CaCN₂ in R3̄m, no. 166, uniaxial [0001] strain of +1.5% by PET-OMat-S (machine-learned potential) -> volume per atom 15.0 Å³ per atom; vs measured: unstrained CaCN2 (R-3m): volume = 14.54 Å³/atom (diffraction)
Hf₂Cd in I4/mmm, no. 139 by PET-OMAD-S (machine-learned potential) -> C44 59.94 GPa, Poisson's ratio (Voigt–Reuss–Hill average) 0.290, longitudinal wave velocity of the polycrystalline aggregate 3.327 km/s, transverse elastic wave velocity in the polycrystal 1.808 km/s, elastic Debye temperature θD 217.9 K